{"formula": "trigonal SrCaNI", "sg": "P3̄m1", "xc": "PET-OMat-S (machine-learned potential)", "remark": "without LO-TO splitting", "highest Γ-point phonon frequency [cm^-1]": 418}
{"formula": "cubic titanium orthosilicate (TiSiO₄)", "sg": "F4̄3m", "xc": "r2SCAN", "remark": "without LO-TO splitting", "highest Γ-point phonon frequency [cm^-1]": 1094}
{"formula": "orthorhombic HfV₅", "sg": "Cmmm", "xc": "PBEsol", "remark": "without LO-TO splitting", "highest Γ-point phonon frequency [cm^-1]": 260}
{"formula": "monoclinic Mg₆S₅Se", "sg": "C2/m", "xc": "MACE-MPA-0 (machine-learned potential)", "remark": "without LO-TO splitting", "highest Γ-point phonon frequency [cm^-1]": 329}
{"formula": "tetragonal La₂Pt₃ZnSn₄", "sg": "P4̄m2", "xc": "SevenNet-l3i5 (machine-learned potential)", "remark": "without LO-TO splitting", "highest Γ-point phonon frequency [cm^-1]": 189}
{"formula": "YAsO4", "sg": "P21/c", "xc": "PBEsol", "remark": "without LO-TO splitting", "highest Γ-point phonon frequency [cm^-1]": 788, "observed": "YAsO4 (I41/amd): highest zone-centre phonon 896 cm⁻¹ (Raman)"}
{"formula": "tetragonal magnesium orthostannate (Mg₂SnO₄)", "sg": "I4̄2d", "xc": "PBEsol", "remark": "without LO-TO splitting", "highest Γ-point phonon frequency [cm^-1]": 680}
{"formula": "monoclinic distrontium iridium tetroxide (Sr₂IrO₄)", "sg": "P2/m", "xc": "PBEsol", "remark": "without LO-TO splitting", "highest Γ-point phonon frequency [cm^-1]": 588, "observed": "Sr2IrO4 (layered perovskite (Ruddlesden-Popper n=1), I41/acd): highest zone-centre phonon 693 cm⁻¹ (single crystal, 50 K, Raman scattering)"}
{"formula": "ZrAgGe2", "sg": "P4/nmm", "xc": "PET-OMat-S (machine-learned potential)", "remark": "without LO-TO splitting", "highest Γ-point phonon frequency [cm^-1]": 205}
{"formula": "monoclinic C₃₂H₁₆O₆", "sg": "P2₁/c", "case": "at 3 GPa", "xc": "r²SCAN+D3(BJ)", "remark": "without LO-TO splitting", "highest Γ-point phonon frequency [cm^-1]": 3257}
{"formula": "Ag5Zn4", "sg": "I4/mmm", "xc": "PET-OMat-S (machine-learned potential)", "remark": "without LO-TO splitting", "highest Γ-point phonon frequency [cm^-1]": 159}
{"formula": "Cd3Zn3SSe5", "sg": "P3m1", "xc": "Stillinger-Weber (force field)", "remark": "without LO-TO splitting", "highest Γ-point phonon frequency [cm^-1]": 414}
{"formula": "orthorhombic ScInSn", "sg": "Cmcm", "xc": "PET-MAD-S 1.6 (machine-learned potential)", "remark": "without LO-TO splitting", "highest Γ-point phonon frequency [cm^-1]": 225}
{"formula": "monoclinic Ca₃Ga₄Si₂", "sg": "C2/m", "xc": "PET-MAD-S 1.6 (machine-learned potential)", "remark": "without LO-TO splitting", "highest Γ-point phonon frequency [cm^-1]": 375}
{"formula": "Cr11Si5", "sg": "Pm-3m", "xc": "MACE-MPA-0 (machine-learned potential)", "remark": "without LO-TO splitting", "highest Γ-point phonon frequency [cm^-1]": 359}
{"formula": "orthorhombic BaAuSn", "sg": "Pmmm", "xc": "PET-OMat-S (machine-learned potential)", "remark": "without LO-TO splitting", "highest Γ-point phonon frequency [cm^-1]": 151}